DFT results

Compound; Symmetry; System; experimental value; Functional; Remark; Result
ordered Hg0.25Zn0.75Se; P3m1; -; -; LDA; -; formation energy per atom -0.54 eV atom⁻¹
Al5AsSb4; R3m; -2.4% biaxial strain in the (0001) plane; -; PBEsol; without LO-TO splitting; ω_max(Γ) 362 cm⁻¹
Sr2AsCl; R-3m; +2% biaxial strain in the (0001) plane; -; r²SCAN; -; low-frequency dielectric constant 14.0
zirconium dialuminide; P6/mmm; -; -; PBEsol; -; cell volume per atom 17.7 Å³ per atom
CaPbO2S; P4mm; -; -; mTASK; -; calculated band gap Eg 0.33 eV
Mg4S2SeTe; Cm; -; -; MACE-MPA-0 (machine-learned potential); -; "G_VRH 15.60 GPa; VRH Young's modulus 41.94 GPa; ν_VRH 0.344; longitudinal sound velocity vl (polycrystalline) 4.816 km/s; vt (polycrystal) 2.345 km/s; Debye temperature (elastic) 261.7 K"
ordered Cd0.2Hg0.8Te; I-4; -; Cd0.2Hg0.8Te (alloy, F-43m): highest zone-centre phonon 153.7 cm⁻¹ (film, 30 K, far-infrared reflectivity); PBEsol; without LO-TO splitting; ω_max(Γ) 148 cm⁻¹
InGaAl2N4; R3m; -; -; HSE06; -; calculated Eg (direct) 2.189 eV
Hf5Si; R32; -; -; rMS-RPBEl; -; cell volume per atom 20.4 Å³ per atom
Hf4Ta2Nb2Si3Ge; C2; -; -; r²SCAN; -; cell volume per atom 17.9 Å³ per atom
Zn2F3I; Cm; -; -; r2SCAN+D3(BJ); -; cell volume per atom 21.7 Å³ per atom
Sr5CaAs4P2; Amm2; -; -; PET-OMAD-S (machine-learned potential); -; "vt (polycrystal) 2.491 km/s; Debye temperature (elastic) 270.5 K"